Computed values

- AlB2-type yttrium diboride: PBEsol volume 11.8 Å³/atom; vs experiment: volume = 12.12 Å³/atom (diffraction)
- LiAg [I4_1/amd]: PBEsol volume 15.5 Å³/atom; vs experiment: LiAg (Pm-3m): volume = 15.90 Å³/atom (diffraction)
- zinc-blende boron phosphide [F-43m], pressurized to 2 GPa: PBEsol volume 11.4 Å³/atom; vs experiment: BP (F-43m) at ambient pressure: volume = 11.68 Å³/atom (diffraction)
- Rh3AgSc4 [Im-3m]: PBEsol volume 16.9 Å³/atom
- rutile GeO2 [P42/mnm], +1.5% biaxial strain in the (100) plane: LDA volume 9.5 Å³/atom; vs experiment: unstrained GeO2 (P42/mnm): volume = 9.22 Å³/atom (diffraction)
- AlBaSiH [P3m1], -2.4% strain applied along the [0001] axis: revPBE+D3(BJ) volume 19.8 Å³/atom
- AuAg3 [Fm-3m]: PBEsol volume 16.8 Å³/atom
- cubic boron arsenide: GFN1-xTB (tight binding) volume 13.1 Å³/atom; vs experiment: volume = 13.63 Å³/atom (diffraction)
- Na3LiF4 [Pm-3m]: LDA volume 10.8 Å³/atom
- GaBAs2 [R3m], -1.5% strain applied along the [0001] axis: PBEsol volume 18.0 Å³/atom
- CsCl-type TlCa: PET-OMAD-S (machine-learned potential) volume 28.0 Å³/atom; vs experiment: volume = 28.47 Å³/atom (diffraction)
- CdLuGe [P6_3mc]: PBEsol volume 20.4 Å³/atom
- O3-LCO: r2SCAN volume 8.0 Å³/atom; vs experiment: volume = 8.06 Å³/atom (diffraction)
- VMoN2 [Imm2]: PET-OMat-S (machine-learned potential) volume 9.4 Å³/atom
- MgO [Fm-3m], at 9 GPa: rigid-ion Morse (force field) volume 9.1 Å³/atom; vs experiment: MgO (Fm-3m) at ambient pressure: volume = 9.35 Å³/atom (300 K, diffraction)
- HgMg2SeTe2 [I-4m2]: PET-OMAD-S (machine-learned potential) volume 31.2 Å³/atom
- zircon (ZrSiO4): PET-OMAD-S (machine-learned potential) volume 10.9 Å³/atom; vs experiment: volume = 10.93 Å³/atom (diffraction)
- potassium tetrabromopalladate (K2PdBr4) [P4/mmm]: PBEsol volume 33.1 Å³/atom; vs experiment: volume = 33.79 Å³/atom (diffraction)
- rock-salt calcium telluride, pressurized to 8 GPa: LDA volume 26.4 Å³/atom; vs experiment: CaTe (Fm-3m) at ambient pressure: volume = 31.93 Å³/atom (diffraction)
- AlGa2NP2 [Imm2]: SevenNet-l3i5 (machine-learned potential) volume 16.9 Å³/atom
- NbMoHfC [P-6m2]: PBE volume 15.6 Å³/atom
- Zn2BeS2Se [P3m1], +3% (0001) biaxial strain: PBEsol volume 19.4 Å³/atom
- lithium fluoride (LiF) [Fm-3m]: LDA volume 7.5 Å³/atom; vs experiment: volume = 8.17 Å³/atom (diffraction)
- hexagonal lithium peroxide [P6_3/mmc]: MACE-MPA-0 (machine-learned potential) volume 8.7 Å³/atom; vs experiment: volume = 8.47 Å³/atom (diffraction)
- B2 GaRu: PET-MAD-S 1.6 (machine-learned potential) volume 13.5 Å³/atom; vs experiment: volume = 13.64 Å³/atom (diffraction)
- ordered Hf0.25Zr0.25Ti0.5N [Cmmm]: PET-OMat-S (machine-learned potential) volume 10.9 Å³/atom
- TiPdGe [F-43m], at 10 GPa: PBEsol volume 16.0 Å³/atom; vs experiment: TiPdGe (P-62m) at ambient pressure: volume = 15.52 Å³/atom (293 K, diffraction)
- rock-salt BaTe [Fm-3m], +1% biaxial strain in the (110) plane: PBEsol volume 42.5 Å³/atom; vs experiment: unstrained BaTe (Fm-3m): volume = 42.62 Å³/atom (diffraction)
- NiCu3 [P-6m2]: r2SCAN volume 11.1 Å³/atom
- TiTaGe2Si2 [F222]: PBE volume 15.4 Å³/atom
- HgKAs [P6_3/mmc]: PBEsol volume 29.5 Å³/atom; vs experiment: volume = 29.24 Å³/atom (diffraction)
- AlB2-type vanadium diboride, +1.5% strain applied along the [11-20] axis: PBEsol volume 7.7 Å³/atom; vs experiment: unstrained VB2 (P6/mmm): volume = 7.93 Å³/atom (295 K, diffraction)